Calculations on monoclinic C20H8N2S4 (P21) (under 1.5 GPa) with optPBE-vdW yield a theoretical band gap of 1.68 eV.
With r2SCAN+D3(BJ), we obtain for SbAs (Pmma) (Pmma order with 67% unlike pairs) a theoretical band gap of 0.00 eV. When SbAs (R3m) is measured, the band gap is 0 eV (metallic, no gap).
Calculations on hexagonal Al2AgAuO4 (P-6m2) with HSE12s yield a theoretical band gap of 1.65 eV.
Calculations on tetragonal Sn3Pb3Se5Te (P4mm) with DFT (PBEsol) yield a theoretical band gap of 0.00 eV.
Calculations on cubic Y2Ir6B (Fm-3m) ((001)-plane biaxial strain: -1%) with HSE06 hybrid DFT yield a theoretical band gap of 0.00 eV.
Calculations on rhombohedral In3AlSb4 (R-3m) with HSE06 hybrid DFT yield a theoretical band gap of 0.00 eV.
Calculations on orthorhombic In3Ga2AsSb4 (Imm2) with HSE06 hybrid DFT yield a theoretical band gap of 0.19 eV.
Calculations on TaIr2 (Fd-3m) with mBEEF yield a theoretical band gap of 0.00 eV.